Compound & Space group & expt. & Functional & Mean atomic volume [A^3/atom] \\
\hline
hexagonal barium aluminum germanide (BaAlGe) & P6$_{3}$/mmc & - & DFT-r2SCAN & 28 \\
orthorhombic vanadium oxide (VO) & Pmmn & VO (Fm-3m): volume = 8.57 Å³/atom (diffraction) & r2SCANh & 10 \\
orthorhombic KMoO$_{2}$(AsO$_{4}$) & Fddd & KMoO2(AsO4) (Pnma): volume = 13.70 Å³/atom (293 K, diffraction) & DFT-r2SCAN & 16 \\
cubic calcium protactinium nitride (CaPa$_{2}$N$_{4}$) & Fd$\bar{3}$m & - & DFT-r2SCAN & 18 \\
orthorhombic calcium lead chloride (CaPb$_{2}$Cl$_{6}$) & Immm & - & r2SCAN+rVV10 & 27 \\
orthorhombic Sr-Mg-Cd compound SrMgCd$_{2}$ & Cmcm & - & DFT-PBE & 28 \\
orthorhombic Sc$_{3}$SiS$_{2}$ & Immm & - & DFT-r2SCAN & 19 \\
orthorhombic Ca$_{5}$Sb$_{3}$H & Pnma & - & DFT-HSE06 & 28 \\
Tl2TeO3 & Cm & Tl2TeO3 (Pban): volume = 20.07 Å³/atom (diffraction) & DFT-r2SCAN & 21 \\
cryolite-type Na$_{3}$AlH$_{6}$ & - & volume = 10.59 Å³/atom (diffraction) & r2SCAN+rVV10 & 11 \\
B8 BeSe & - & - & DFT-r2SCAN & 15 \\
γ-CuI & F-43m & volume = 29.08 Å³/atom (diffraction) & r2SCAN+D4 & 27 \\
hexagonal lithium cadmium antimonide (LiCdSb) & P6$_{3}$mc & - & r2SCAN+rVV10 & 24 \\
GaAlO3 & R3c & - & DFT-r2SCAN & 9 \\
ZrV2H3 & R3m & - & DFT-r2SCAN & 10 \\
rhombohedral lithium iron fluoride (Li$_{3}$FeF$_{6}$) & R3 & - & r2SCANh & 10 \\